Nd2WO6 (C2/c): calculated and measured properties

Volume. Calculations give 14.01 Å³/atom with r2SCAN and 14 Å³/atom with r2SCAN+U. Measurements give 13.86 Å³/atom (diffraction).

Formation energy. Calculations give -3.225 eV/atom with r2SCAN and -3.221 eV/atom with r2SCAN+U. Experiment gives -2831 kJ/mol, or -3.26 eV/atom (formation enthalpy).

Density. Calculations give 7.49 g/cm³ with r2SCAN+U. In the lab it is 7.55 g/cm³ (monoclinic, scheelite-related, single crystal, X-ray density, X-ray diffraction).